Simulation summary

Within DFT-r2SCAN, α-GeTe (R3m) ([11-20], [1-100] shear strain component = +3.6%) (remark: without LO-TO splitting) is found to have a highest phonon wavenumber at q = 0 (without LO–TO splitting) of 160 cm⁻¹. In the lab, unstrained GeTe (rhombohedral ferroelectric, R3m) shows a highest zone-centre phonon of 127 cm⁻¹ (Raman scattering).
LuMgNO (P4/mmm) was studied in DFT (LDA) (remark: doubtful: it includes the strain energy of another functional's geometry), where its E_form equals -2.51 eV atom⁻¹.
Within DFT-r2SCAN, Ir2SbAsSe2 (P21) is found to have an E_form of -0.55 eV atom⁻¹.
Within HSE06+D3(BJ), Y3AlHf2N4 (Cm) is found to have a DOS near E_F (about ±0.4 eV) of 0.313 states/eV per atom and a mixing energy relative to Al2HfN2 and Y2HfN2 in the R-3m structure of 27.97 meV/atom.